Task: estimate the MACE-MPA-0 (machine-learned potential) result for HgCsNO3Cl2 (space group P63/mmc) (biaxially strained by +0.5% in the (10-10) plane).
Answer: strain energy per atom -2.444 meV atom⁻¹ and average in-plane stress (tensile positive) 0.136 GPa

Task: estimate the HSE result for BiCu2YO2Se2 (space group Cmm2).
Answer: calculated bandgap energy 2.03 eV

Q: What does r2SCAN+rVV10 give for Ti5Mo4Ir (space group P4/mmm)?
A: The density of states within about 0.2 eV of the Fermi energy is 1.251 states/eV per atom.

Q: What does GGA-PBEsol give for AuInO2 (space group P63/mmc) (on the lattice of AuBiO2)?
A: The density of states within about 0.2 eV of the Fermi energy is 0.356 states/eV per atom.

Q: What does TM give for B19 PtV (+2.4% [100] uniaxial strain)?
A: The avg. Fermi velocity vF is 3.098 10⁵ m/s, the strain energy per atom is 11.04 meV atom⁻¹ and the uniaxial normal stress (compression negative) is 9.412 GPa.

Task: estimate the HSE06+D3 result for C5H6N2O4 (space group P-1) (under an applied pressure of 3 GPa).
Answer: mean atomic volume 8.3 Å^3/atom
In the lab, C5H6N2O4 (P-1) at ambient pressure shows a volume of 9.88 Å³/atom (293 K, diffraction).

Q: What does GGA-PBEsol give for MgB2O4 (magnesium metaborate) (space group I4/m)?
A: The static dielectric constant κ is 7.6.

Q: What does GGA-PBEsol give for WCo2Ge3 (space group P-4m2)?
A: The mean atomic volume is 14.5 Å^3/atom.

Task: estimate the GGA-PBEsol result for Gd6GeTe3Se2 (space group C2/m) (remark: not the ground state).
Answer: magnetization M 3.45 Bohr magnetons per atom

Task: estimate the N12 result for Ru3W2Ta3 (space group Imm2).
Answer: density of states within about 0.2 eV of the Fermi energy 1.028 states/eV per atom

Task: estimate the BEEF-vdW result for RhPbNaH6 (space group F-43m).
Answer: Hill-averaged shear modulus GH 14.67 GPa, Young's modulus (Voigt–Reuss–Hill average) 39.01 GPa, elastic stiffness c11 65.09 GPa, elastic stiffness c12 24.60 GPa and elastic stiffness c44 11.80 GPa

Task: estimate the r2SCAN-L result for BaScB2O6 (space group R-3).
Answer: density of states within about 0.2 eV of the Fermi energy 0.517 states/eV per atom

Q: What does r²SCAN give for ordered Hf1.5Ti0.5CS (space group P-3m1) (under biaxial strain of +2.4% in the (0001) plane, other dimensions fixed)?
A: The avg. NN distance rNN is 2.381 Å, the shortest bond length from Ti to its first coordination sphere is 2.236 Å and the distance from Ti to its farthest first-shell neighbor is 2.236 Å.

Q: What does PET-OMAD-S (machine-learned potential) give for In12Cu2LaSr (space group I4/mmm)?
A: The mean atomic volume is 24.9 Å^3/atom.

Task: estimate the GGA-PBEsol result for ZnNaP (space group P-6m2) (remark: without LO-TO splitting).
Answer: maximum zone-center phonon frequency (no LO-TO splitting) 351 1/cm

Q: What does HSE give for Al2MnV (space group P4/mmm) (biaxially strained by -3% in the (001) plane)?
A: The calculated bandgap energy is 0.00 eV.

Q: What does HSE give for LaC2 (lanthanum dicarbide) (space group Fm-3m)?
A: The enthalpy of formation is 2.19 eV atom⁻¹.
In experiments on LaC2 (I4/mmm), the formation enthalpy is -17 kcal/mol (298 K).

Q: What does GGA-PBEsol give for BiSc3O6 (space group R-3) (on the lattice of YSc3O6)?
A: The median optical excitation energy is 6.795 eV.

Q: What does r²SCAN give for Ta2TiC (space group Cmmm) (with the lattice vectors of ZrTa2C)?
A: The avg. NN distance rNN is 2.208 Å and the average distance from the Ti site to its 2 nearest neighbors is 2.419 Å.

Q: What does r2SCAN+SOC give for GaFe (space group Pm-3m)?
A: The magnetization M is 1.12 Bohr magnetons per atom.

Task: estimate the GGA-PBEsol result for LuFeNSe (space group P4/mmm) (remark: not the ground state).
Answer: mean atomic volume 15.3 Å^3/atom

Q: What does GGA-PBEsol give for Ta2BiGaO8 (space group Cm)?
A: The hole effective mass (harmonic mean over directions) is 1.360 m_e.

Q: What does rVV10 give for C12H12S4 (space group P21/c) (under an applied pressure of 1 GPa)?
A: The mean atomic volume is 9.5 Å^3/atom.
In the lab, C12H12S4 (P21/c) at ambient pressure shows a volume of 10.66 Å³/atom (296 K, diffraction).

Q: What does HSE06+D3 give for ordered TiI2.5Br0.5 (space group Amm2) (biaxially strained by +1% in the (001) plane)?
A: The calculated direct band gap is 1.552 eV, the strain energy per atom is 0.481 meV atom⁻¹ and the average in-plane stress (tensile positive) is 0.337 GPa.

Task: estimate the MACE-MPA-0 (machine-learned potential) result for FeCrSr4O6 (space group C2/m) (+1.6% [001] uniaxial strain).
Answer: strain energy per atom 0.864 meV atom⁻¹ and uniaxial normal stress (compression negative) 1.206 GPa

Q: What does SevenNet-l3i5 (machine-learned potential) give for ordered Pd3In0.5Al0.25Ga0.25 (space group I4/mmm)?
A: The mean atomic volume is 15.8 Å^3/atom.

Task: estimate the r²SCAN result for hexagonal WC (space group P-6m2) (-3% uniaxial strain along [11-20]).
Answer: mean atomic volume 10.2 Å^3/atom
Experimentally, unstrained WC (P-6m2) has a volume of 10.38 Å³/atom (300 K, diffraction).

Task: estimate the r²SCAN result for ordered Cd0.4Hg0.2Zn0.4Se (space group R3m) (with the lattice vectors of Mg2HgZn2Se5).
Answer: calculated direct band gap 0.699 eV

Task: estimate the HSE result for CdAg2SiS2Se2 (space group C2) (-0.8% [010] uniaxial strain).
Answer: mean atomic volume 24.0 Å^3/atom

Task: estimate the optB86b-vdW result for 1T-Nb2CS2.
Answer: density of states within about 0.2 eV of the Fermi energy 0.299 states/eV per atom

Task: estimate the WC result for TiCrIrZn (space group F-43m) (-3% uniaxial strain along [001]).
Answer: magnetization M 0.73 Bohr magnetons per atom

Task: estimate the PET-OMAD-S (machine-learned potential) result for CdHg4STe4 (space group Imm2).
Answer: enthalpy of formation -0.20 eV atom⁻¹